DFT-HSE06 gives Ti6CuTe2 in P-62m, hexagonal a volume of 17.4 Å³/atom. MACE-MPA-0 (machine-learned potential) gives NaSO2 in P2/c, monoclinic a volume of 16.2 Å³/atom. Experiment gives NaSO2 (P2/c) a volume of 15.05 Å³/atom (diffraction).